{"formula": "Fe2CoPd3", "sg": "P4/mmm, tetragonal", "case": "(110)-oriented surface, 5.6-Å-thick slab", "xc": "r2SCAN meta-GGA", "remark": "doubtful", "degree of spin polarisation around EF [%]": -72.61}
{"formula": "CoTe2", "sg": "C2/m", "xc": "DFT-LDA", "average volume per atom [Å^3/atom]": 21.2, "measured": "CoTe2 (Pnnm): volume = 21.60 Å³/atom (diffraction)"}
{"formula": "ordered Mg0.5Cd0.5Te", "sg": "Cm, monoclinic", "case": "(010)-oriented surface, 11.4-Å-thick slab", "xc": "DFT (PBEsol)", "electron affinity (EA) [eV]": 3.68}
{"formula": "AlB2P2As", "sg": "I-4m2, tetragonal", "case": "(100)-oriented surface, 6.9-Å-thick slab", "xc": "HSE06 hybrid DFT", "calculated Eg^dir [eV]": 1.340}
{"formula": "AgGaSTe", "sg": "Cc, monoclinic", "xc": "r2SCAN meta-GGA", "unit-cell parameter a [angstrom]": 8.563, "b lattice parameter [angstrom]": 8.593, "unit cell dimension c [angstrom]": 6.907}
{"formula": "beryllium diphosphide", "sg": "P2_1/c, monoclinic", "case": "(100)-oriented surface, 7.9-Å-thick slab", "xc": "PET-OMAD-S+D3(BJ) (machine-learned potential)", "γ_surf [J/m^2]": 1.18}
{"formula": "ordered In0.25Ga0.5Al0.25Sb", "sg": "I-4, tetragonal", "case": "V(In)^×, 32 atoms per supercell", "xc": "HSE06 hybrid DFT", "calculated maximum gap around the Fermi energy [eV]": 0.736, "calculated occupied-unoccupied gap [eV]": 0.000}
{"formula": "Zr4Ru", "sg": "I4/m", "xc": "r2SCAN+SOC", "near-Fermi-level density of states (DOS, window half-width ≈ 0.2 eV) [states/eV per atom]": 1.055}
{"formula": "Sr2PdCuAs4", "case": "(110) slab, approximately 8 Å thick, indexed in the unit cell of the ordered structure", "xc": "r2SCAN meta-GGA", "workfunction [eV]": 3.79}
{"formula": "Fe2TlSe2", "sg": "I4/mmm, tetragonal", "case": "Cu(Fe), on 1 of 10 sublattice sites", "xc": "HSE06 hybrid DFT", "net spin magnetic moment per cell [μB]": 32, "largest local spin magnetic moment μ_spin [μB]": 3.418}
{"formula": "Y2PtSi", "sg": "Amm2, orthorhombic", "xc": "r2SCAN meta-GGA", "unit-cell parameter a [angstrom]": 4.169, "b lattice parameter [angstrom]": 3.986, "unit cell dimension c [angstrom]": 10.75}
{"formula": "ThCuAsO", "sg": "P4/nmm, tetragonal", "xc": "SG4", "B0 [GPa]": 142}